ordered InP0.5Sb0.5 (P-4m2), P-4m2 order with 50% unlike pairs by PET-OMAD-S (machine-learned potential) -> V/N 29.7 A^3/atom
zinc-blende ScN by WC -> V/N 14.2 A^3/atom; vs expt.: ScN (Fm-3m): volume = 10.94 Å³/atom (diffraction)
ordered Cd0.2Zn0.8Se (I-4m2), -2.4% biaxial strain in the (001) plane by Stillinger-Weber (force field) -> V/N 23.1 A^3/atom
WSiC2 (P63mc), -1% biaxial strain in the (0001) plane by PBE -> V/N 11.6 A^3/atom
face-centered cubic Au by MACE-MPA-0 (machine-learned potential) -> V/N 18.1 A^3/atom; vs expt.: volume = 16.88 Å³/atom (293 K, diffraction)
GaN (P6_3/mmc) by LDA -> V/N 14.6 A^3/atom; vs expt.: GaN (P63mc): volume = 11.52 Å³/atom (diffraction)
TlInN2 (P3m1), -1% biaxial strain in the (10-10) plane by PET-MAD-S 1.6 (machine-learned potential) -> V/N 16.4 A^3/atom
AlPO4 (P2_1), -3% biaxial strain in the (010) plane by MACE-MPA-0 (machine-learned potential) -> V/N 15.5 A^3/atom; vs expt.: unstrained AlPO4 (P3221): volume = 12.88 Å³/atom (298 K, diffraction)